Computed values

* RuTl$_3$ [P4$_2$/mnm]: PET-OMat-S (machine-learned potential) average volume per atom 25.0 Å³/atom
* α-quartz GeO2 [P3221]: LDA average volume per atom 12.8 Å³/atom [experimental value: volume 13.54 Å³/atom (298 K, diffraction)]
* Hf$_2$N [P4$_2$/mnm], uniaxially strained by +1% along [001]: PBE average volume per atom 15.6 Å³/atom
* Ca$_{10}$As$_5$ClBr$_4$ [R$\bar{3}$m]: PET-OMat-S (machine-learned potential) average volume per atom 28.6 Å³/atom
* CrTiCN [R3m], (0001) in-plane biaxial strain of -2%: SevenNet-l3i5 (machine-learned potential) average volume per atom 9.2 Å³/atom
* Zr$_2$Sn$_3$O$_{10}$ [Cmmm]: r²SCAN average volume per atom 12.4 Å³/atom
* Ti$_2$CuAl [Cmmm], uniaxially strained by +3.6% along [100]: PBEsol average volume per atom 14.9 Å³/atom
* skutterudite RhSb$_3$: LDA average volume per atom 24.3 Å³/atom [experimental value: volume 24.59 Å³/atom (diffraction)]
* cubic SrHfO3 [Pm-3m]: PBEsol average volume per atom 13.7 Å³/atom
* CuCrHfSe$_4$ [P2/m]: PET-OMat-S (machine-learned potential) average volume per atom 20.8 Å³/atom
* ZrSi$_3$CGe$_3$ [Pmm2]: PET-OMAD-S (machine-learned potential) average volume per atom 19.4 Å³/atom
* C [Fd$\bar{3}$m], uniaxially strained by -2% along [001]: MACE-MPA-0 (machine-learned potential) average volume per atom 5.7 Å³/atom [experimental value: unstrained C (Fd-3m): volume 5.67 Å³/atom (323 K, diffraction)]
* Sc$_5$InN$_6$ [C2/m]: SevenNet-l3i5 (machine-learned potential) average volume per atom 11.8 Å³/atom
* Bi$_2$S$_3$ [R$\bar{3}$m]: MACE-MPA-0+D3(BJ) (machine-learned potential) average volume per atom 25.8 Å³/atom [experimental value: Bi2S3 (Pnma): volume 25.35 Å³/atom (diffraction)]
* Hg3SSeTe [No. 44]: PBE average volume per atom 25.1 Å³/atom
* Ba2SrHf3O9 [Cmmm]: SevenNet-0 (machine-learned potential) average volume per atom 14.6 Å³/atom